Within HSE, Ge<sub>3</sub>Si [C2/m, #12] is found to have a theoretical smallest direct gap of 1.063 eV. Mg<sub>2</sub>Zn<sub>3</sub>O<sub>5</sub> [I-4m2, #119] was studied in GGA-PBEsol, where its theoretical smallest direct gap equals 1.334 eV. When Zn0.6Mg0.4O (alloy, wurtzite, P63mc) is measured, the optical gap is 4.35 eV (film, 298 K, direct-gap plot, excitonic edge, barrier layer, optical transmittance). Within PW91, InGa<sub>2</sub>AlSb<sub>4</sub> [Pmm2, #25] (biaxially strained by -0.75% in the (100) plane) is found to have a theoretical smallest direct gap of 0.232 eV. Ca<sub>3</sub>Ga<sub>2</sub>N<sub>4</sub> [C2/c, #15] was studied in GGA-PBE, where its volume equals 14.0 Å³/atom. InGaO<sub>3</sub> [R3c, #161] (biaxially strained by -1.5% in the (11-20) plane) was studied in PW91, where its volume equals 11.4 Å³/atom. Experiment gives unstrained InGaO3 (P63/mmc) a volume of 11.42 Å³/atom (diffraction). Pb<sub>5</sub>STe<sub>4</sub> [I4/mmm, #139] (biaxially strained by -1% in the (001) plane) was studied in r²SCAN, where its theoretical smallest direct gap equals 0.475 eV. Within MACE-MPA-0 (machine-learned potential), B<sub>2</sub>CoNi [P4/mmm, #123] is found to have a bulk modulus of 364 GPa. tetragonal rubidium tetrachloroplatinate(II) [P4/mmm] (+3% [110] uniaxial strain) was studied in GGA-PBEsol (remark: doubtful), where its volume equals 32.4 Å³/atom. Within r²SCAN, Na<sub>2</sub>NiGeO<sub>4</sub> [Pc, #7] is found to have a net moment of 0.25 μB/atom. TiSi [Cmmm, #65] (Amm2 symmetry before relaxation) was studied in GGA-PBE, where its density of states within about 0.2 eV of the Fermi level equals 0.543 states/eV per atom. Within r2SCAN+rVV10, baddeleyite-type NbNO [P21/c] (+1.5% biaxial strain in the (001) plane) is found to have a mean electron mass of 1.21 m_e. MgS<sub>2</sub> [R-3m, #166] (initial space group R-3m) was studied in r²SCAN, where its lowest optical phonon at the zone centre (negative if imaginary) equals 167.5 cm⁻¹, its mean electronic relative permittivity equals 5.382 and its long-wavelength refractive index (mean over directions) equals 2.320. ScPb<sub>2</sub>BiO<sub>6</sub> [Amm2, #38] was studied in r²SCAN, where its energy of formation equals -1.75 eV/atom. Within GGA-PBE, a sheet of WReS4 is found to have a density of states within about 0.2 eV of the Fermi level of 0.538 states/eV per atom. Within GGA-PBEsol, Pd<sub>2</sub>Ni<sub>6</sub>GeSi<sub>7</sub> [Pm, #6] is found to have a lattice constant a of 7.741 Å, a lattice constant b of 3.384 Å, a lattice constant c of 7.783 Å, a density of 6.819 g/cm³, a mean distance to the nearest neighbour of 2.305 Å and a β of the conventional cell of 94.91 °. Within GGA-PBE, Na<sub>6</sub>ZnSb<sub>2</sub> [C2/m, #12] is found to have a volume of 28.7 Å³/atom. Within GGA-PBEsol, SrSnI<sub>2</sub> [P-3m1, #164] is found to have an energy of formation of -0.87 eV/atom. Within rev-vdW-DF2, Sn<sub>2</sub>SSe [Pmn2<sub>1</sub>, #31] (+1% uniaxial deformation along [001]) is found to have a hole mass (harmonic mean over directions) of 0.256 m_e, an energy relative to the unstrained cell of 0.159 meV/atom and a uniaxial stress, positive in tension of 0.217 GPa. cubic antiperovskite Na<sub>3</sub>OCl was studied in HSE, where its theoretical smallest direct gap equals 3.778 eV. In8P7As [Cm] was studied in PET-OMAD-S (machine-learned potential), where its bulk modulus equals 56 GPa. Within GGA-PBEsol, Zr<sub>4</sub>TaNbMo<sub>2</sub>N<sub>8</sub> [Fmm2, #42] (+3% (001) biaxial strain, out-of-plane dimension fixed) is found to have a mean distance to the nearest neighbour of 2.235 Å, a shortest distance from Nb to its first shell of neighbours of 2.225 Å and a longest distance from Nb to its first shell of neighbours of 2.254 Å. Within GW (G₀W₀@PBEsol), cubic GeTe [Fm-3m] (remark: doubtful: the gap is so narrow that the bands may be crossed or inverted) is found to have a theoretical smallest direct gap of 0.120 eV. CaSn [Cmcm, #63] was studied in GGA-PBEsol, where its density equals 4.490 g/cm³, its mean distance to the nearest neighbour equals 3.063 Å, its lattice constant a equals 4.734 Å, its lattice constant b equals 11.46 Å, its lattice constant c equals 4.329 Å and its mean distance from the Sn site to its 2 nearest neighbours equals 2.913 Å. In experiments on it, a = 4.81, b = 11.54, c = 4.35 Å (base-centered orthorhombic Cmcm, single crystal, single-crystal X-ray diffraction, on the paper's own axes). wurtzite SiC (wurtzite-type initial configuration) was studied in GGA-PBE, where its transverse speed of sound in a polycrystal equals 7.628 km/s and its elastic Debye temperature equals 1141 K. When SiC (3C, F-43m) is measured, the Debye temperature is 1200 K (300 K). When SiC (phase not stated) is measured, the transverse speed of sound is 7485 m/s (ceramic).